First-principles data

We ran DFT (PBEsol) on Sc5RhPd4 [P4/mmm] and found that its atomic volume is 17.2 Å³ per atom.

When Sb6Se4S2Te3 [P-1] is calculated with HSE06+D3, the atomic volume is 28.7 Å³ per atom.

We ran DFT (PBEsol) on MoNi5 [Cmmm] and found that its atomic volume is 11.1 Å³ per atom.

We ran Stillinger-Weber (force field) on Zn3CdHgSeTe4 [Pm] and found that its atomic volume is 29.2 Å³ per atom.

When AlGaN2 [Cm] is calculated with DFT (PBEsol) (remark: doubtful: it relaxed to a cell whose proportions differ from the given one's by over 8%), the atomic volume is 10.9 Å³ per atom.

We ran r2SCAN meta-GGA on Cs2SeTe2 [Cmc21] and found that its atomic volume is 45.7 Å³ per atom.

When Ca2CdPAs [Cmc21] is calculated with PET-MAD-S 1.6 (machine-learned potential), the atomic volume is 24.6 Å³ per atom.

We ran MACE-MPA-0 (machine-learned potential) on Zr3Ni4SiGe3 [Imm2] and found that its atomic volume is 15.1 Å³ per atom.

We ran r2SCAN meta-GGA on BaSr3Zn2 [P4mm] and found that its atomic volume is 38.9 Å³ per atom.

We ran DFT (PBEsol) on Mo2CoNi2Si4 [P-3m1] and found that its atomic volume is 13.7 Å³ per atom.

When NbTe3 [Cmcm] is calculated with r2SCAN+D3(BJ), the atomic volume is 26.4 Å³ per atom.

We ran PET-OMat-S (machine-learned potential) on FePt2Au [R-3m] and found that its atomic volume is 15.4 Å³ per atom.

When KLi2LaI6 [R3] is calculated with MACE-MPA-0 (machine-learned potential), the atomic volume is 40.1 Å³ per atom.

We ran r2SCAN meta-GGA on Pd3S2 [R32] and found that its atomic volume is 17.2 Å³ per atom.

When BaO2 (barium peroxide) [Pnma] is calculated with DFT (PBEsol), the atomic volume is 19.8 Å³ per atom. Experimentally, BaO2 (I4/mmm) has a volume of 16.52 Å³/atom (diffraction).

When Ba4Pd8As4Bi3Sb [Amm2] is calculated with DFT (PBEsol) (remark: doubtful: it relaxed to a cell whose proportions differ from the given one's by over 8%), the atomic volume is 22.9 Å³ per atom.